Simulation summary

We ran DFT (PBEsol) on Mn3Ir in P63/mmc and found that its average volume per atom is 11.3 Å3/atom. We ran DFT (PBE) on rhombohedral GaAlO3 in No. 155 and found that its average volume per atom is 9.4 Å3/atom. We ran DFT (PBEsol) on monoclinic PtPdNi2SiGe3 in No. 6 and found that its average volume per atom is 14.2 Å3/atom. In the lab, InN (P63mc) shows a volume of 15.39 Å³/atom (diffraction). When indium mononitride is calculated with DFT (PBE), the average volume per atom is 16.1 Å3/atom.